First-principles data

InAlP2 (space group R3m) / GGA-PBEsol / cell volume per atom 23 Å³ per atom
Nb$_2$TiAu$_2$ (space group No. 139) / r²SCAN / calculated density 11.97 g/cm³ / average distance from each atom to its closest neighbor 2.823 Å / a 3.378 Å / lattice parameter c 15.26 Å / average distance from the Ti site to its 14 nearest neighbors 3.013 Å
ordered In$_{0.6}$Ga$_{0.2}$Al$_{0.2}$As (space group No. 8) / LDA / formation enthalpy -0.3 eV atom⁻¹
NO$_2$ (space group No. 2), at p = 4 GPa / LDA / cell volume per atom 10 Å³ per atom; vs observed: NO2 (P21/c) at ambient pressure: volume = 13.54 Å³/atom (228 K, diffraction)
InGaPBi (space group No. 156) / GGA-PBEsol (remark: without LO-TO splitting) / ω$_{max}$(Γ) 318 1/cm
tetragonal GeO$_2$, +2% [110] uniaxial strain / LDA / ε(0) 14; vs observed: unstrained GeO2 (P42/mnm): static permittivity = 14.5 (single crystal, in the basal plane, infrared reflectance)
SrCuPtSn$_2$ (space group No. 119) / GGA-PBEsol / lowest zone-centre optic mode frequency (negative when imaginary) -53.26 1/cm
FeCo (space group Amm2) / r²SCAN (remark: doubtful: it relaxed to a cell whose proportions differ from the given one's by over 8%) / lowest zone-centre optic mode frequency (negative when imaginary) -209.5 1/cm